anti-CdCl2-type Cs₂O, +1.2% biaxial strain in the (0001) plane; DFT-PBEsol; atomic volume 34.4 Å³ per atom [experiment: unstrained Cs2O (R-3m): volume = 33.10 Å³/atom (diffraction)]
Se in Pmma, +2.4% biaxial strain in the (100) plane; DFT (LDA); atomic volume 21.8 Å³ per atom [experiment: unstrained Se (P21/c): volume = 30.13 Å³/atom (diffraction)]
Ti-In-Tl-Sn compound Ti₁₂In₂TlSn in P6̄m2; DFT-PBEsol; atomic volume 17.5 Å³ per atom
Pb₃Ti₂SnO₉ (lead titanium tin oxide) in P4/mmm; MACE-MPA-0 (machine-learned potential); atomic volume 13.0 Å³ per atom
Al₇InN₈ (aluminum indium nitride) in Cmmm; DFT-r2SCAN; atomic volume 8.8 Å³ per atom
LuGaO₃ (lutetium gallium oxide) in P6₃/mmc, -3.6% uniaxial strain along [1-100]; DFT-PBEsol; atomic volume 11.6 Å³ per atom
Sc₂GeSiO₇ in Cm, -1.6% biaxial strain in the (001) plane; PET-OMat-S (machine-learned potential); atomic volume 12.1 Å³ per atom
Sb₂Te₃ in R3̄m, +4.5% uniaxial strain along [11-20]; PET-OMat-S+D3(BJ) (machine-learned potential); atomic volume 31.8 Å³ per atom [experiment: unstrained Sb2Te3 (R-3m): volume = 31.24 Å³/atom (diffraction)]
Ba₃SrZr₂Nb₂O₁₂ in I4mm; SevenNet-0 (machine-learned potential); atomic volume 14.8 Å³ per atom
CsCu₃S₂ (cesium copper sulfide) in C2/m; DFT-PBEsol; atomic volume 18.8 Å³ per atom
15R-SiC in R3m; PET-OMAD-S (machine-learned potential); atomic volume 10.4 Å³ per atom [experiment: SiC (P3m1): volume = 10.33 Å³/atom (diffraction)]
Sb6SeTe8 in Cm; PBE+D3(BJ); atomic volume 30.9 Å³ per atom
GeSn₄S₂Te₃ in I4mm; PET-MAD-S 1.6 (machine-learned potential); atomic volume 28.9 Å³ per atom
Ge3Si7 in R3m, -1% biaxial strain in the (0001) plane; Tersoff (force field); atomic volume 20.5 Å³ per atom
Ni-Cu-In compound Ni₂CuIn in F4̄3m; MACE-MPA-0 (machine-learned potential); atomic volume 13.5 Å³ per atom
ZrSiC2 in P3m1; DFT-PBEsol; atomic volume 13.2 Å³ per atom